First-principles data

## tetragonal gold manganese oxide Au₄MnO₄ (space group I-42m)
MACE-MPA-0 (machine-learned potential) results
atomic volume: 15.5 Å³/atom

## rhombohedral B₆P (space group R-3m), at 6 GPa
AM05 results
remark: without LO-TO splitting
maximum zone-center phonon frequency (no LO-TO splitting): 1096 1/cm

## hexagonal Na₆SbBi (space group P-6m2), +2% uniaxial strain along [0001]
DFT-PBEsol results
atomic volume: 30.1 Å³/atom

## tetragonal strontium iridium oxide Sr₂IrO₄ (space group I4/mmm)
DFT-PBE results
density of states N(E) averaged over approximately EF ± 0.2 eV: 0.503 states/eV per atom

## Al2SbBi (space group P-4m2)
PBE0 results
calculated VBM–CBM gap: 1.85 eV

## GeScInTe4 (space group Cccm)
DFT-PBE results
formation energy: -0.45 eV/atom

## rhombohedral scandium gallium nitride ScGaN₂ (space group R-3m), on the lattice of ScInN2
DFT (LDA) results
calculated VBM–CBM gap: 1.35 eV

## cubic RuHfLaKO₆ (space group F-43m)
DFT-r2SCAN results
remark: doubtful: it includes the strain energy of another functional's geometry
formation energy: -2.76 eV/atom

## tetragonal intermetallic SrGa₄ (space group I4/mmm)
DFT-PBE results
mass density: 5.526 g/cm³
average nearest-neighbour interatomic distance: 2.778 Å
cell parameter a: 4.497 Å
cell length c: 10.89 Å
average Sr-site bond length (16 nearest neighbors): 3.479 Å
experiment: a = 4.44, c = 10.75 Å (diffraction)

## Cd2MnGeO5 (space group P4/nmm)
PBE+U results
cell parameter a: 6.939 Å
cell length c: 5.141 Å

## monoclinic Cs₄P₂S₅ (space group Cm)
DFT-r2SCAN results
calculated minimum direct energy gap: 2.489 eV

## tetragonal lead titanium niobium oxide Pb₂TiNbO₆ (space group P4/mmm)
AM05 results
remark: doubtful
largest on-site spin moment: 0.003 μB